NiAs-type MnSe (P6₃/mmc) by r2SCANh → calculated smallest direct band-gap energy Eg,dir 2.65 eV, crystallographic density Dx 5.54 g cm⁻³; vs lab value: MnSe (F-43m): band gap = 3.4 eV (film); MnSe (cubic, Fm-3m): density = 5.59 g/cm³ (288 K)